- CaMgOS (No. 8): HSE06@PBE (remark: doubtful: the cells may differ in a second way, such as a distortion that only some of them made, so their differences needn't come from the stated change) calculated band gap 4.02 eV
- CdZn4S5 (R3m), -2.4% biaxial strain in the (0001) plane: PBEsol calculated band gap 1.46 eV [experiment: CdZn4S5 (alloy, F-43m): band gap = 3.25 eV (film, 190 nm, optical absorption)]
- InAl₃N₄ (No. 12): PBE calculated band gap 1.93 eV
- Pb₃S₂Se (No. 63): HSE06@PBE (remark: doubtful: the cells may differ in a second way, such as a distortion that only some of them made, so their differences needn't come from the stated change) calculated band gap 0.79 eV
- LaSe (No. 225), at the lattice parameters of LaS: LDA calculated band gap 0.00 eV [experiment: unstrained LaSe (NaCl type, Fm-3m): band gap = 0 eV (a metal, no gap)]
- β-Ge₃N₄ (No. 176), -0.75% biaxial strain parallel to (0001): PBEsol calculated band gap 2.23 eV
- GaBNP (No. 187), +1% (0001) biaxial strain, out-of-plane dimension fixed: LDA calculated band gap 0.77 eV
- Ga₂InN₃ (No. 164): GW (G0W0 from PBE) calculated band gap 0.86 eV
- HCl (No. 107): GW (G0W0 from LDA) calculated band gap 8.58 eV
- SiS₂ (No. 14): HSE06@PBE calculated band gap 3.94 eV
- LiCo2Sn (Fm-3m), on the lattice of LiPd2Sn: LDA calculated band gap 0.00 eV
- BaZnF₄ (No. 166), under 5 GPa: HSE06@PBE calculated band gap 6.21 eV
- InAlAsSb (Pmm2): PBEsol calculated band gap 0.22 eV
- InGaSe₂ (No. 160), +4.5% [11̄00] uniaxial strain, lateral dimensions fixed: PBE0@PBE (remark: doubtful: a single step from semilocal orbitals may not be sound here) calculated band gap 1.02 eV
- CdHg₂S₃ (No. 8), -1% biaxial strain parallel to (100): PBE calculated band gap 0.00 eV
- cubic BaTiO3 (Pm-3m), +3.6% shear strain between [001] and [110]: HSE06 calculated band gap 2.98 eV [experiment: unstrained BaTiO3 (Pm-3m): band gap = 3.41 eV (thermal gap from high-temperature equilibrium conductivity (above 600 C), conductivity minimum vs PO2)]
- InVSe4 (P21/c), no spin: r2SCAN calculated band gap 0.00 eV
- RbGeBrI₂ (No. 8), +3.6% [001] uniaxial strain: GW (G0W0 from PBE) calculated band gap 1.45 eV
- CuAlSSe (No. 9), at the lattice parameters of CuGaSSe: PBEsol calculated band gap 1.20 eV
- Hf₂WSiO₈ (No. 160): r2SCAN (remark: doubtful: a missing or small moment may come from starting with too little spin, or none) calculated band gap 0.00 eV
- InAl₂N₃ (No. 71): GW (G0W0 from PBE) calculated band gap 3.62 eV
- W₂Sn₂S₅Te₃ (No. 156), +0.5% biaxial strain parallel to (0001): r2SCAN+D3(BJ) calculated band gap 0.00 eV
- K₃Na₃Cu₆As₄ (No. 8), -1.5% biaxial strain parallel to (001): PBE+D3 calculated band gap 0.67 eV
- anticotunnite Li₂S: vdW-DF-C09 calculated band gap 3.85 eV